Simulation summary

PET-OMat-S (machine-learned potential) predicts that Mo2 N3 W1 (P63/mmc) (remark: without LO-TO splitting) has a highest Γ-point phonon frequency of 568 cm^-1.
GGA-PBE predicts that ordered Mg0.5Cd0.25Zn0.25Se (Pm) (-2% uniaxial strain parallel to [100]) has a mean atomic volume of 26.5 Å³/atom.
LDA gives ordered MoS1.5Se0.5 (P3m1) (remark: doubtful: it includes the strain energy of another functional's geometry) a formation energy per atom of -0.99 eV per atom.
EAM (force field) predicts that Ni3 Pd1 (R-3m) has a VRH shear modulus G of 59.56 GPa, an E_Hill of 158.1 GPa, a c11 of 253.6 GPa, a c12 of 113.2 GPa, a c13 of 93.73 GPa and a c33 of 263.8 GPa.
PBE+D3(BJ) predicts that Mo1 O1 S1 (P4/nmm) has a c33 of 73.97 GPa and a c44 of 4.21 GPa.
GGA-PBEsol gives Ge1 O4 Zr1 (P21/m) a calculated smallest direct gap of 3.857 eV.
LDA gives cubic perovskite AlBiO3 (remark: doubtful: it includes the strain energy of another functional's geometry) a formation energy per atom of -2.41 eV per atom.
r2SCAN+D3(BJ) predicts that I6 Pb1 Sn1 (R3) (-0.8% uniaxial strain parallel to [11-20]) has a mh* (harmonic average over directions) of 1.015 mₑ, a strain energy Es of 0.141 meV/atom and a uniaxial normal stress (compression negative) of -0.121 GPa.
GGA-PBE predicts that C3 Nb4 Ta2 (P-3m1) (+1.5% uniaxial strain parallel to [1-100]) has a mean atomic volume of 14.2 Å³/atom.
GGA-PBEsol predicts that Mo1 O6 Ta1 V2 (R3) (+1% strain along [0001], no Poisson relaxation) has a mean density of states in a window of roughly ±0.2 eV centred on EF of 0.415 states/eV per atom, a spin polarisation of the electronic states near the Fermi level of 74.73 % and a largest atomic spin magnetic moment of 1.496 μB.
LDA predicts that Hg2 Se4 Sn1 (I-4) ((001) in-plane biaxial strain of -3%) has a lattice strain perpendicular to the (001) planes of 3.660 %.
SevenNet-l3i5 (machine-learned potential) gives Nb2S5 (I4/mmm) (remark: without LO-TO splitting) a highest Γ-point phonon frequency of 480 cm^-1.
GGA-PBEsol predicts that alpha-Bi2O3 (P21/c) has a mean atomic volume of 16.2 Å³/atom. In experiments on it, the volume is 16.51 Å³/atom (diffraction).
r²SCAN gives Hf1 O8 Sn3 (C222) (fixed HfTi3O8 cell) a softest optical mode frequency at q = 0 (negative if unstable) of -135.6 cm^-1, a direction-averaged optical dielectric constant of 3.548 and a static refractive index n(0) averaged over directions of 1.884.
GGA-PBEsol gives Ti2Mo2CN (Imm2) (-0.8% biaxial strain in the (100) plane) an a of 4.198 Å, a length of lattice vector b of 4.168 Å, a cell parameter along the c axis of 8.300 Å, a ρ_calc of 7.173 g/cm^3, a mean NN distance of 2.023 Å and a shortest N–X distance (X in the first shell) of 1.982 Å.
LDA gives ordered Hg0.5Zn0.5S (P3m1) (-3% (0001) biaxial strain, out-of-plane dimension fixed) a strain energy Es of 20.39 meV/atom and an average in-plane stress (σxx + σyy)/2 (tensile > 0) of -5.198 GPa.
revTPSS gives Bi1 Mn1 (P63/mmc) (pressure: 1.5 GPa) a magnetic moment per atom of 1.73 μ_B/atom. Experiment gives Bi1 Mn1 (low-temperature phase, P63/mmc) at ambient pressure a saturation moment per atom of 1.98 μB.
WC predicts that HfTa3N4 (P-6m2) (on the lattice of HfZr3N4) has a mean density of states in a window of roughly ±0.2 eV centred on EF of 0.343 states/eV per atom.
GGA-PBEsol predicts that As1 Ru2 Te1 (Pmm2) has a mean density of states in a window of roughly ±0.2 eV centred on EF of 0.493 states/eV per atom and an average electron speed at the Fermi level of 3.697 10⁵ m/s.
GGA-PBEsol predicts that Co6 Ta1 Ti1 (P4/mmm) has a mean atomic volume of 11.2 Å³/atom.
SevenNet-l3i5+D3(BJ) (machine-learned potential) predicts that ordered Cd0.75Zn0.25Se0.5Te0.5 (P3m1) (remark: without LO-TO splitting) has a highest Γ-point phonon frequency of 192 cm^-1.
PBE+D3(BJ) predicts that ordered ZnS0.1Se0.8Te0.1 (Cm) ((001) in-plane biaxial strain of -2%) has an electron effective mass m* of 0.11 mₑ.
GGA-PBE predicts that ordered Ba2Mg0.5Zn0.5As2 (I222) ((001) in-plane biaxial strain of -2.25%) has an electron effective mass m* of 0.36 mₑ.
r²SCAN gives Al1 La2 O6 Y1 (P-6m2) (fixed La2ScAlO6 cell) a mean NN distance of 2.075 Å and a mean distance d_avg of the 5 nearest atoms from the Y site of 2.165 Å.